{"formula": "rhombohedral Tm₄N₃Se", "sg": "R-3m, no. 166", "xc": "DFT-HSE06", "formation energy [eV/atom]": -1.88}
{"formula": "trigonal FeHfI₆", "sg": "P-31c, no. 163", "xc": "r2SCAN+rVV10", "remark": "the magnetic order is undecided", "magnetic moment per atom [μB per atom]": 0.00}
{"formula": "orthorhombic CsTmSiS₄", "sg": "P2₁2₁2₁, no. 19", "xc": "the study of doping limits (r2SCAN, against HSE06's band edges)", "depth of the n-type pinning level below the bottom of the conduction band [eV]": 0.86, "E_pin(p-type) − E_VBM [eV]": 0.05}
{"formula": "triclinic Ba₄Pt₃O₉", "sg": "P1, no. 1", "xc": "a search for surface states (r2SCAN)", "remark": "may differ on a face or cut of like energy; a learned potential puts a cut that couldn't be used 0.39 J/m² lower", "computed energy range of the band gap covered by surface states [eV]": 2.18}
{"formula": "MnNiAl2", "sg": "P4/mmm", "case": "neutral Mn vacancy, Mn-rich", "xc": "DFT-r2SCAN", "defect formation energy [eV]": 1.28}
{"formula": "orthorhombic Dy₂FeN₃", "sg": "Immm, no. 71", "xc": "r2SCAN+U", "remark": "4f levels left out", "computed minimum direct band gap [eV]": 0.84}
{"formula": "cubic BaPdSi", "sg": "P2₁3, no. 198", "case": "H interstitial", "xc": "DFT-r2SCAN", "H binding energy (one added atom) [eV]": 0.11, "ΔV on adding one H atom [Å3]": 3.1, "M_tot(host cell + one H atom) − M_tot(host cell) [μ_B]": 0.00}
{"formula": "cubic Tb₃₂CdPo₃₁", "sg": "Pm-3m, no. 221", "xc": "r2SCAN+rVV10", "volume [Å³ per atom]": 31.3}
{"formula": "orthorhombic RbLuZnSe₃", "sg": "Cmcm, no. 63", "xc": "DFT-HSE06", "computed minimum direct band gap [eV]": 3.14, "computed E_g^SOC [eV]": 2.98}
{"formula": "triclinic Co₈GaO₄(PO₄)₃F₄", "sg": "P1, no. 1", "xc": "r2SCAN+U", "largest atom-resolved magnetic moment [μ_B]": 2.91, "magnetic polarization J [T]": 0.00, "energy by which FM order is favored over the best competing order [meV per magnetic atom]": -27}
{"formula": "rhombohedral NiCN₂", "sg": "R-3m, no. 166", "xc": "r2SCAN+rVV10", "largest atom-resolved magnetic moment [μ_B]": 1.49, "magnetic polarization J [T]": 0.00, "energy by which FM order is favored over the best competing order [meV per magnetic atom]": -122}
{"formula": "chalcopyrite LiGaSe₂", "xc": "DFT-r2SCAN", "computed energy band gap [eV]": 2.67, "expt.": "band gap 3.3 eV (powder, diffuse reflectance)"}
{"formula": "Na15Ba12MoAs16", "sg": "Cm", "xc": "r2SCAN+rVV10", "volume [Å³ per atom]": 27.7}
{"formula": "RbNd2CuS4", "sg": "Cmcm", "xc": "r2SCAN+rVV10", "volume [Å³ per atom]": 24.9, "expt.": "volume 24.82 Å³/atom (diffraction)"}
{"formula": "monoclinic K₂Lu(CO₃)(PO₄)", "sg": "P2₁/m, no. 11", "xc": "an estimate of Ce³⁺'s light (r2SCAN+U ΔSCF and a learned potential's force constants)", "predicted Stokes shift ΔS of the Ce³⁺ activator [eV]": 0.14, "predicted full width at half maximum of each of the two Ce³⁺ emission sub-bands at 300 K [meV]": 155}
{"formula": "tetragonal SrAu₂Se₂", "sg": "I4₁/amd, no. 141", "xc": "DFT-r2SCAN", "volume [Å³ per atom]": 27.0}
{"formula": "hexagonal ScHf₂B₆", "sg": "P6/mmm, no. 191", "xc": "DFT-r2SCAN", "B_0 [GPa]": 237}
{"formula": "BaMg2F6", "sg": "P4/mmm", "xc": "a search for hops corrected in HSE06 (with a learned potential, which alone relaxed some or all structures)", "HSE06 migration energy for vacancy-mediated F diffusion along the most favorable pathway [eV]": 0.20}
{"formula": "monoclinic GdMo₅O₈ (001)", "sg": "P2₁/c, no. 14", "xc": "DFT-r2SCAN", "surface energy γ [J m⁻²]": 1.40}
{"formula": "orthorhombic SrRh₂O₄", "sg": "Pmmn, no. 59", "xc": "DFT-r2SCAN", "modulus of rigidity [GPa]": 52, "modulus of elasticity [GPa]": 138}
{"formula": "cubic Hf₃ZrN₄", "sg": "Pm-3m, no. 221", "xc": "DFT-r2SCAN", "magnetic moment per atom [μB per atom]": 0.00}
{"formula": "NbCoSi", "sg": "Pnma", "xc": "DFT-r2SCAN", "modulus of rigidity [GPa]": 141, "modulus of elasticity [GPa]": 353}
{"formula": "monoclinic Ca₂V₃O₈ (31-1)", "sg": "C2/m, no. 12", "xc": "r2SCAN+rVV10", "IP [eV]": 4.38}
{"formula": "orthorhombic RbPt₅Ge₃", "sg": "Cmcm, no. 63", "xc": "DFT-r2SCAN", "modulus of rigidity [GPa]": 44, "modulus of elasticity [GPa]": 118}
{"formula": "B2 LaTl", "xc": "DFT-r2SCAN", "D_calc [g/cc]": 9.06, "energy relative to the most stable decomposition products [meV/atom]": -22, "cohesion energy [eV/atom]": 3.54, "N(E_F) [per eV per atom]": 0.72}
{"formula": "monoclinic Cu₂CdSnSeS₃ (010)", "sg": "Cm, no. 8", "xc": "DFT-r2SCAN", "surface energy γ [J m⁻²]": 0.58}
{"formula": "ordered inverse spinel MgIn₂O₄", "sg": "P4₁22, no. 91", "xc": "DFT-r2SCAN", "ε(0)": 10.1}
{"formula": "orthorhombic LaB₂O₄F", "sg": "Pbca, no. 61", "xc": "DFT-HSE06", "computed minimum direct band gap [eV]": 7.65, "computed E_g^SOC [eV]": 7.65}
{"formula": "tetragonal Cu₂MgGeSe₄", "sg": "I-42m, no. 121", "xc": "DFT-r2SCAN", "volume [Å³ per atom]": 22.6}
{"formula": "tetragonal Hg₂Cd₂ZnSe₅", "sg": "I-4m2, no. 119", "case": "Al interstitial", "xc": "a hydrogen-like model (on r2SCAN+rVV10's band mass)", "remark": "a hydrogen-like estimate", "donor transition level below the conduction band minimum [eV]": 0.00, "distance of the deepest charge transition level from the closer band edge [eV]": 0.04}
{"formula": "Sr3Fe3TaSi2O14", "sg": "P321", "case": "(20-21) surface", "xc": "DFT-r2SCAN", "remark": "may be polar", "surface energy γ [J m⁻²]": 1.15}
{"formula": "rhombohedral CdAlSbS (11-20)", "sg": "R3m, no. 160", "xc": "r2SCAN+rVV10", "electron affinity E_ea calculated with a semilocal XC functional [eV]": 4.46, "ionisation energy I at the semilocal level [eV]": 5.09}